First-principles data

Formula; Space group; Case; lab value; Functional; Remark; Result
TiWSi3C5; No. 156; uniaxial [11-20] strain of -1.6%; -; PBEsol; doubtful: the cells may differ in a second way, such as a distortion that only some of them made, so their differences needn't come from the stated change; "electronic density of states near the Fermi level (within about 0.2 eV) 0.258 states/eV per atom; strain energy 0.332 meV/atom; uniaxial stress (tension positive) -4.041 GPa"
ordered Sc0.5In0.5YN2; No. 8; -; -; r2SCAN; -; m_e* 0.39 m0
In2N; I41/amd; on the lattice of Sc2N; -; PET-OMat-S (machine-learned potential); without LO-TO splitting; highest phonon wavenumber at q = 0 (without LO–TO splitting) 491 cm-1
Cs2LiInCl6; P-3m1; +1.5% uniaxial strain along [1-100]; unstrained Cs2LiInCl6 (R-3m): volume 28.02 Å³/atom (diffraction); PET-OMat-S (machine-learned potential); -; volume per atom 31 Å³ per atom
Zn2MgSrSi2; No. 12; -; -; r2SCAN; -; calculated bandgap 0.0 eV
RbBrF6; No. 166; +1.5% (10-10) biaxial strain; -; WC; -; calculated min. direct gap 3.699 eV
AlMoW2; No. 131; -; -; LDA+SOC; -; calculated bandgap 0.0 eV
ZnAg2GeTe4; No. 121; -; -; LDA; -; formation enthalpy -0.1 eV per atom
NiCuSb2; No. 164; -; -; r2SCAN; -; "electronic density of states near the Fermi level (within about 0.2 eV) 0.346 states/eV per atom; mean magnitude of the group velocity on the Fermi surface 7.856 10⁵ m/s; directionally averaged bare plasma frequency 6.211 eV; basal-plane Drude plasma energy ħω_p 6.670 eV; intraband plasma frequency ω_p (E ∥ c) 5.170 eV; (ρλ)_avg over directions 11.78 10⁻¹⁶ Ω m²"
2H-SiC; -; uniaxial [1-100] strain of +0.8%; -; PBEsol; -; "strain energy 0.919 meV/atom; uniaxial stress (tension positive) 3.774 GPa"
Zn3PbTeSe3; No. 6; -; -; HSE06; -; calculated min. direct gap 2.331 eV
Ag3Sc2Ba; No. 123; same cell size and shape as BaY2Ag3; -; r2SCAN; -; "average nearest-neighbor distance 3.118 angstrom; average Sc-site bond length (14 nearest neighbors) 3.345 angstrom"